Simulation summary

zircon VScO4 | vdW-DF3-opt2 | atomic volume 11.8 A^3/atom [measured: volume 11.79 Å³/atom (296 K, diffraction)]
Pd-Al compound Pd5Al [Pmmn] | DFT-r2SCAN | atomic volume 14.6 A^3/atom
VW2Se6 (vanadium tungsten selenide) [P-31m] | rVV10 | atomic volume 21.2 A^3/atom
infinite-layer SrCuO2 [P4/mmm] | SevenNet-0 (machine-learned potential) | atomic volume 13.6 A^3/atom
Sc4Sb3Se [Pmm2] | DFT-PBEsol | atomic volume 23.9 A^3/atom
C10H2I2O2S2 [P2_1/c], at 1.5 gigapascals | r2SCAN+D3(BJ) | atomic volume 14.7 A^3/atom [measured: C10H2I2O2S2 (P21/c) at ambient pressure: volume 16.37 Å³/atom (93 K, diffraction)]
chalcopyrite InAgS2 [I-42d], +2.25% biaxial strain parallel to (001) | DFT-PBEsol | atomic volume 24.1 A^3/atom [measured: unstrained InAgS2 (I-42d): volume 24.16 Å³/atom (diffraction)]
LiAg3HfTe4 [P-43m] | DFT-PBEsol | atomic volume 28.9 A^3/atom
Hf-Ti-Mo-Pd compound HfTiMoPd [P4mm], +3.6% biaxial strain parallel to (001) | DFT-PBEsol | atomic volume 17.1 A^3/atom
Ti2WPt3 [P3m1], at 9 GPa | DFT-r2SCAN (remark: doubtful) | atomic volume 15.1 A^3/atom
Ga6O (gallium oxide) [R-3m] | DFT-HSE06 | atomic volume 20.8 A^3/atom
Pt3GeS4 [Pmm2] | r2SCAN+rVV10 | atomic volume 18.9 A^3/atom
B19 IrW | DFT-r2SCAN | atomic volume 14.9 A^3/atom [measured: volume 14.78 Å³/atom (diffraction)]
lithium niobate-type TiMgO3, uniaxial strain ∥ [1-100]: +2.25% | DFT-HSE06 | atomic volume 10.2 A^3/atom [measured: unstrained TiMgO3 (R-3): volume 10.26 Å³/atom (diffraction)]
Na5NpO6 (sodium neptunium oxide) [C2/m], +2.25% biaxial strain parallel to (100) | DFT-PBEsol | atomic volume 13.4 A^3/atom [measured: unstrained Na5NpO6 (C2/m): volume 13.07 Å³/atom (298 K, diffraction)]
BiPSe3 [P2_1/m] | DFT-r2SCAN | atomic volume 26.3 A^3/atom